At the HSE06@PBE level, the (100) surface of LiGaSSe (space group Pmn21) (3.9 Å film) shows an E_vac − E_CBM of 3.27 eV. At the DFT (LDA) level, a sheet of Bi1 Ge2 Sb3 Te8 (space group Cm) (2 layers) (remark: doubtful) shows a WF of 4.55 eV. According to r²SCAN+D3(BJ), VOCl (vanadium(III) oxychloride) (space group Pmmn) has a largest on-site spin moment of 1.876 Bohr magnetons. In experiments on VOCl (Pmmn), the ordered moment is 1.3 μB (for V, 2 K, neutron powder diffraction). At the DFT-PBE level, the (10-11) surface of GeP3 (space group R-3m) (10.3 Å film) (remark: doubtful: it includes the strain energy of another functional's geometry) shows a surface energy per unit area of 0.49 J m⁻². At the DFT-r2SCAN level, Hg1 Li4 Mg3 (space group Im-3m) shows a volume per atom of 19.0 Å³/atom. According to DFT (LDA), substitutional lead on the gallium site in Al3 Ga1 O6 (space group R3) (1 in 4) has a computed largest energy gap near the Fermi level of 1.900 eV and a computed gap between the highest occupied and lowest unoccupied levels of 0.087 eV. In experiments on Al3 Ga1 O6 (alloy, R-3c), the band gap is 7.88 eV (film, XPS energy-loss onset). According to PBE+D3(BJ), a sheet of S1 Se1 W1 (space group Cm) (2 layers) (remark: doubtful) has an E_vac − E_CBM of 3.81 eV. According to HSEsol, the (11-20) facet of Al1 N2 Sc1 (space group R3m) (9.7 Å film) has a computed smallest valence-to-conduction band gap at the same k-point of 3.155 eV.